Simulation summary

formula, space group, case, method, mean atomic volume [Å³ per atom], observed
cubic boron monoarsenide, -, "biaxial ε∥ = -1.6%, (001) plane", RPBE, 14.1, unstrained BAs (F-43m): volume = 13.63 Å³/atom (diffraction)
Co4GePb, No. 187, -, PBE, 13.4, -
stannous telluride (SnTe), No. 194, atoms initially in the NiAs-type arrangement, PBEsol, 31.5, SnTe (Fm-3m): volume = 31.11 Å³/atom (diffraction)
Lu2Mn3Si6, No. 65, -, PBE, 16.0, -
Nb6CoCu, Pm-3, -, PBEsol, 16.0, -
CuPt-ordered GaAlAs2, R3m, -4.5% uniaxial strain along [0001], MACE-MPA-0 (machine-learned potential), 23.0, -
β-AuCd, -, "biaxial ε∥ = +0.5%, (110) plane", PBEsol, 18.4, unstrained AuCd (Pm-3m): volume = 18.30 Å³/atom (diffraction)
B2 CoAl, Pm-3m, -, AM05, 11.2, -
AlBNP, No. 187, uniaxially strained by +1% along [11-20], CHGNet 0.3.0+D3(BJ) (machine-learned potential), 15.2, -
lithium tetrathiophosphate (Li3PS4), No. 121, uniaxially strained by +1% along [110], RPBE+D3, 19.2, -
GaAlP2, No. 160, -, LDA, 19.9, -
gold dioxide (AuO2), No. 69, relaxed from Fmmm structure 1, rev-vdW-DF2, 16.6, -
CuPt-ordered InGaP2, R3m, -, r2SCAN, 23.0, -
Zn2Sn3O8, C2/m, -, LDA, 12.0, -
K2BrI, No. 123, -, PBE, 42.2, -
MoNiP2, No. 164, "biaxial ε∥ = -0.8%, (0001) plane", MACE-MPA-0 (machine-learned potential), 13.2, -